First-principles data

According to DFT-PBE, KTaO3 (Pm-3m) (+1.2% biaxial strain in the (001) plane) has a volume of 13.3 Å³/atom. In the lab, unstrained KTaO3 (Pm-3m) shows a volume of 12.69 Å³/atom (298 K, diffraction).
At the WC level, cubic Mg2Si (Fm-3m, No. 225) (uniaxial [001] strain of +3%) shows a calculated band gap of 0.17 eV. As measured, unstrained Mg2Si (antifluorite, Fm-3m) has a band gap of 0.78 eV.
At the PET-MAD-S 1.6 (machine-learned potential) level, cubic Ga3BP4 (P-43m, No. 215) (remark: doubtful) shows a mean lattice thermal conductivity at 300 K of 49.04 W/(m K) and a mean lattice thermal conductivity at 300 K with a single isotope of each element of 51.93 W/(m K).
According to DFT-PBEsol, rhombohedral ordered Zr0.5Hf0.5N (R-3m, No. 166) (at the lattice parameters of ZrTiN2) has an elastic Debye temperature of 634.8 K.
At the DFT-PBEsol level, trigonal Ti3Ni2 (P-3m1, No. 164) (remark: without LO-TO splitting) shows a highest zone-center phonon frequency of 261 cm-1.
According to revPBE, cubic ordered Mg2Sn0.25Ge0.75 (Pm-3m, No. 221) has a volume of 23.9 Å³/atom.
At the DFT-r2SCAN level, C15 Pt2La (Fd-3m) shows a calculated band gap of 0.00 eV. Experiment gives it a band gap of 0 eV (a metal, no gap).
According to DFT-PBE, ZB GaAs has a calculated band gap of 0.16 eV. Experiment gives it a band gap of 1.42 eV (300 K, bulk).
At the DFT-PBEsol level, trigonal ordered Ga0.5Al0.5P (P3m1, No. 156) (pressure: 2 GPa) shows a lowest optical phonon at the zone centre (negative if imaginary) of 82.70 cm⁻¹, a mean lattice thermal conductivity at 300 K of 51.68 W/(m K), a lattice thermal conductivity across the c axis at 300 K of 55.85 W/(m K), a lattice thermal conductivity along the c axis at 300 K of 43.34 W/(m K) and a mean lattice thermal conductivity at 300 K with a single isotope of each element of 52.99 W/(m K).
At the DFT-PBEsol level, rhombohedral B2AsSb (R3m, No. 160) ((11-20) in-plane biaxial strain of +1.5%) shows a lowest optical phonon at the zone centre (negative if imaginary) of 110.7 cm⁻¹, a mean lattice thermal conductivity at 300 K of 261.5 W/(m K), a lattice thermal conductivity across the c axis at 300 K of 306.1 W/(m K), a lattice thermal conductivity along the c axis at 300 K of 172.3 W/(m K) and a mean lattice thermal conductivity at 300 K with a single isotope of each element of 328.7 W/(m K).
At the DFT-PBE level, TiAgRu2 (I-4m2) shows a density of states within about 0.2 eV of the Fermi level of 1.119 states/eV per atom and a mean Fermi velocity of 2.414 10⁵ m/s.
At the DFT-PBE level, WMoN2 (P-6m2) (on the lattice of TiMoN2) shows a density of states within about 0.2 eV of the Fermi level of 0.503 states/eV per atom and a mean Fermi velocity of 6.337 10⁵ m/s.